{"compound": "Y5P4S", "space_group": "I4/m", "method": "r²SCAN+rVV10", "energy of formation [eV per atom]": -2.03}
{"compound": "Ga2SeS2", "space_group": "I41md", "method": "r²SCAN+rVV10", "energy of formation [eV per atom]": -0.77}
{"compound": "La4NiIr3", "space_group": "Pmm2", "method": "r2SCAN meta-GGA", "energy of formation [eV per atom]": -0.66}
{"compound": "La2InN", "space_group": "P63/mmc", "method": "r2SCAN meta-GGA", "energy of formation [eV per atom]": -0.95}
{"compound": "Na2CrF4", "space_group": "P21/c", "method": "HSE06 hybrid DFT", "energy of formation [eV per atom]": -2.83}
{"compound": "Tm5InGa2", "space_group": "I4/mcm", "method": "r2SCAN meta-GGA", "energy of formation [eV per atom]": -0.59}
{"compound": "Cr3Ir7", "space_group": "P21/m", "method": "r2SCAN meta-GGA", "energy of formation [eV per atom]": -0.22}
{"compound": "Mg4Sb2O9", "space_group": "P-3c1", "method": "r²SCAN+rVV10", "energy of formation [eV per atom]": -2.44}
{"compound": "ZnMoO2", "space_group": "R-3m", "method": "r²SCAN+U", "energy of formation [eV per atom]": -1.37}
{"compound": "ZrGe2 (zirconium digermanide)", "space_group": "Cmcm", "method": "r²SCAN+rVV10", "energy of formation [eV per atom]": -0.67}
{"compound": "NiGeSi", "space_group": "F-43m", "method": "r2SCAN meta-GGA", "energy of formation [eV per atom]": -0.19}
{"compound": "post-perovskite sodium magnesium fluoride", "method": "r²SCAN+rVV10", "energy of formation [eV per atom]": -3.52, "expt.": "NaMgF3 (Pnma): formation enthalpy -3.527 eV/atom (powder, 298 K, precipitation calorimetry)"}
{"compound": "PbMgI4", "space_group": "P2/m", "method": "HSE06+D3", "energy of formation [eV per atom]": -0.92}
{"compound": "MgAl2SiN4", "space_group": "I-42m", "method": "r2SCAN meta-GGA", "energy of formation [eV per atom]": -1.47}
{"compound": "MgFeSiO4", "space_group": "Pnma", "method": "r²SCAN+U", "energy of formation [eV per atom]": -2.68}
{"compound": "AlSb3O6", "space_group": "Cmc21", "method": "r²SCAN+rVV10", "energy of formation [eV per atom]": -1.76}
{"compound": "beta-magnesium sulfate", "method": "r2SCAN meta-GGA", "energy of formation [eV per atom]": -2.12, "expt.": "formation enthalpy -1290 kJ/mol (powder, 298.15 K, HCl solution calorimetry by Ko and Daut)"}
{"compound": "MoSiB", "space_group": "Cmcm", "method": "r2SCAN meta-GGA", "energy of formation [eV per atom]": -0.29}
{"compound": "In3Mo15Se19", "space_group": "P21/m", "method": "r2SCAN meta-GGA", "energy of formation [eV per atom]": -0.60}
{"compound": "Cs2Mn3S4", "space_group": "Ibam", "method": "r²SCAN+rVV10", "energy of formation [eV per atom]": -1.34}
{"compound": "ordered In0.5Ga0.5Bi", "space_group": "I-42d", "method": "r2SCAN meta-GGA", "energy of formation [eV per atom]": -0.05}
{"compound": "RuAl2", "space_group": "I4/mmm", "method": "r2SCAN meta-GGA", "energy of formation [eV per atom]": -0.75}
{"compound": "La2ZnNiO6", "space_group": "P21/c", "method": "HSE06 hybrid DFT", "energy of formation [eV per atom]": -2.35}
{"compound": "Y16Zr15GeO56", "space_group": "R-3m", "method": "r2SCAN meta-GGA", "energy of formation [eV per atom]": -3.73}
{"compound": "perovskite yttrium chromite", "method": "r²SCAN+U", "energy of formation [eV per atom]": -3.23}
{"compound": "BiInTe", "space_group": "Pnma", "method": "r²SCAN+rVV10", "energy of formation [eV per atom]": -0.30}
{"compound": "Bi2MnScO6", "space_group": "C2/c", "method": "HSE06 hybrid DFT", "energy of formation [eV per atom]": -1.93}
{"compound": "TeSe2", "space_group": "P-3m1", "system": "no spin", "method": "r²SCAN+D4", "energy of formation [eV per atom]": 0.01}
{"compound": "TbRhPb", "space_group": "P-62m", "method": "r2SCAN meta-GGA", "energy of formation [eV per atom]": -0.77}
{"compound": "CuIn31Sn16Se16", "space_group": "P2", "method": "r²SCAN+rVV10", "energy of formation [eV per atom]": -0.27}
{"compound": "Co20Ga3B6", "space_group": "Fm-3m", "method": "r2SCAN meta-GGA", "energy of formation [eV per atom]": -0.12}
{"compound": "Ag8Cd15Al8SnS32", "space_group": "I-4", "method": "r²SCANh", "energy of formation [eV per atom]": -0.87}